First-principles data

orthorhombic Na2C2PN [Pmm2]
functional: r2SCAN
density: 1.635 g/cm³
mean distance to the nearest neighbour: 1.795 Å
mean distance from N to its nearest neighbour: 1.175 Å
mean distance from P to its nearest neighbour: 1.571 Å

Hf5TiCuTe2 [Amm2]
functional: r2SCAN
density: 11.48 g/cm³
mean distance to the nearest neighbour: 2.777 Å
lattice constant a: 3.728 Å
lattice constant b: 12.98 Å
lattice constant c: 7.528 Å
mean distance from Hf to its 11 nearest neighbours: 3.076 Å

GeBi2Te4 [I-4m2]
functional: r2SCAN
density: 7.065 g/cm³
mean distance to the nearest neighbour: 3.046 Å
lattice constant a: 6.205 Å
lattice constant c: 12.22 Å
mean distance from Bi to its 6 nearest neighbours: 3.114 Å
observed: GeBi2Te4 (hexagonal, R-3m): density 7.54 g/cm³

triclinic K3ScH5F [P1]
functional: HSE06
density: 1.704 g/cm³
mean distance to the nearest neighbour: 2.198 Å
lattice constant a: 6.261 Å
lattice constant b: 6.311 Å
lattice constant c: 6.394 Å
mean distance from F to its nearest neighbour: 1.985 Å

Zr5GeN8 [I-4]
functional: HSE06
density: 6.813 g/cm³
mean distance to the nearest neighbour: 2.080 Å
lattice constant a: 6.717 Å
lattice constant c: 6.922 Å
mean distance from Zr to its 8 nearest neighbours: 2.378 Å
mean distance from Ge to its 8 nearest neighbours: 2.341 Å

monoclinic Zr3SnS8 [Cm]
functional: r²SCAN+D3(BJ)
density: 3.896 g/cm³
mean distance to the nearest neighbour: 2.558 Å
lattice constant a: 24.43 Å
lattice constant b: 3.664 Å
lattice constant c: 6.382 Å
β of the conventional cell: 104.5 °

Al2InGaTeSe3 [Pm]
functional: rev-vdW-DF2
density: 4.550 g/cm³
mean distance to the nearest neighbour: 2.531 Å
lattice constant a: 6.773 Å
lattice constant b: 3.909 Å
lattice constant c: 16.78 Å
β of the conventional cell: 97.69 °

tetragonal Pt8CuAg [P4/m]
functional: r2SCAN
density: 19.04 g/cm³
mean distance to the nearest neighbour: 2.721 Å
lattice constant a: 6.223 Å
lattice constant c: 3.902 Å
mean distance from Cu to its 12 nearest neighbours: 2.737 Å
mean distance from Ag to its 12 nearest neighbours: 2.810 Å

tetragonal TlGa3S4 [I422]
functional: r2SCAN
density: 4.956 g/cm³
mean distance to the nearest neighbour: 2.489 Å
lattice constant a: 7.711 Å
lattice constant c: 6.107 Å
mean distance from Tl to its 4 nearest neighbours: 3.168 Å
mean distance from Ga to its 4 nearest neighbours: 2.590 Å

tetragonal Cu3Sc2AlSiSe8 [P-4]
functional: r2SCAN
density: 4.472 g/cm³
mean distance to the nearest neighbour: 2.394 Å
lattice constant a: 5.697 Å
lattice constant c: 11.07 Å
mean distance from Sc to its 4 nearest neighbours: 2.583 Å
mean distance from Al to its 4 nearest neighbours: 2.401 Å

orthorhombic Co4InSn4Pb3 [Amm2]
functional: r2SCAN
density: 10.53 g/cm³
mean distance to the nearest neighbour: 2.704 Å
lattice constant a: 5.538 Å
lattice constant b: 9.102 Å
lattice constant c: 9.054 Å
mean distance from In to its 4 nearest neighbours: 2.760 Å

monoclinic La2Cu5PdAl [Cm]
functional: r2SCAN
density: 7.599 g/cm³
mean distance to the nearest neighbour: 2.622 Å
lattice constant a: 9.794 Å
lattice constant b: 5.519 Å
lattice constant c: 5.895 Å
β of the conventional cell: 90.46 °

lithiotantite (LiTa3O8)
functional: r2SCAN
density: 8.200 g/cm³
mean distance to the nearest neighbour: 1.912 Å
lattice constant a: 7.463 Å
lattice constant b: 5.045 Å
lattice constant c: 15.27 Å
β of the conventional cell: 107.3 °
observed: a = 7.41, b = 5.1, c = 15.12 Å (rotation and Weissenberg X-ray photographs, on the paper's own axes)

monoclinic Cu8Sn3 [C2/m]
functional: r2SCAN
density: 9.056 g/cm³
mean distance to the nearest neighbour: 2.664 Å
lattice constant a: 8.550 Å
lattice constant b: 3.789 Å
lattice constant c: 10.05 Å
β of the conventional cell: 103.2 °

Zn7HgSe2Te4S2 [P1]
functional: PBEsol
density: 5.771 g/cm³
mean distance to the nearest neighbour: 2.453 Å
lattice constant a: 7.931 Å
lattice constant b: 7.935 Å
lattice constant c: 8.245 Å
mean distance from Zn to its 4 nearest neighbours: 2.519 Å

Be2GeSiAs4 [I-4]
functional: r2SCAN
density: 4.480 g/cm³
mean distance to the nearest neighbour: 2.292 Å
lattice constant a: 5.371 Å
lattice constant c: 10.75 Å
mean distance from As to its 4 nearest neighbours: 2.329 Å

cubic Li2Cu6ZrTiTe8 [F-43m]
functional: r2SCAN
density: 5.590 g/cm³
mean distance to the nearest neighbour: 2.628 Å
lattice constant a: 12.27 Å
mean distance from Ti to its 4 nearest neighbours: 2.603 Å
mean distance from Zr to its 4 nearest neighbours: 2.694 Å

orthorhombic Y2CoIn [Cmcm]
functional: r2SCAN
density: 6.133 g/cm³
mean distance to the nearest neighbour: 2.672 Å
lattice constant a: 3.668 Å
lattice constant b: 14.82 Å
lattice constant c: 7.005 Å
mean distance from Y to its 2 nearest neighbours: 2.653 Å

tetragonal Rb2TeCl4I2 [I4/m]
functional: r2SCAN
density: 3.528 g/cm³
mean distance to the nearest neighbour: 2.839 Å
lattice constant a: 7.725 Å
lattice constant c: 10.95 Å
mean distance from Cl to its nearest neighbour: 2.556 Å

ScCu2Ag3 [Imm2]
functional: r2SCAN
density: 8.450 g/cm³
mean distance to the nearest neighbour: 2.674 Å
lattice constant a: 5.003 Å
lattice constant b: 5.398 Å
lattice constant c: 7.215 Å
mean distance from Cu to its 6 nearest neighbours: 2.551 Å

MgBePbGeP4 [I-4]
functional: r2SCAN
density: 4.230 g/cm³
mean distance to the nearest neighbour: 2.307 Å
lattice constant a: 5.605 Å
lattice constant c: 10.92 Å
mean distance from Pb to its 4 nearest neighbours: 2.624 Å
mean distance from Ge to its 4 nearest neighbours: 2.334 Å

monoclinic Pd2CuAgBr12 [C2/m]
functional: r²SCAN+D3(BJ)
density: 5.017 g/cm³
mean distance to the nearest neighbour: 2.489 Å
lattice constant a: 13.08 Å
lattice constant b: 10.69 Å
lattice constant c: 6.596 Å
β of the conventional cell: 105.4 °

MgCd5Y8Ag2 [I4/mmm]
functional: r2SCAN
density: 6.127 g/cm³
mean distance to the nearest neighbour: 3.187 Å
lattice constant a: 5.236 Å
lattice constant c: 29.92 Å
mean distance from Mg to its 8 nearest neighbours: 3.254 Å
mean distance from Cd to its 8 nearest neighbours: 3.236 Å

Sr2Ag4TeS3 [Amm2]
functional: HSE06
density: 5.940 g/cm³
mean distance to the nearest neighbour: 2.809 Å
lattice constant a: 5.786 Å
lattice constant b: 5.724 Å
lattice constant c: 14.02 Å
mean distance from Te to its 4 nearest neighbours: 2.847 Å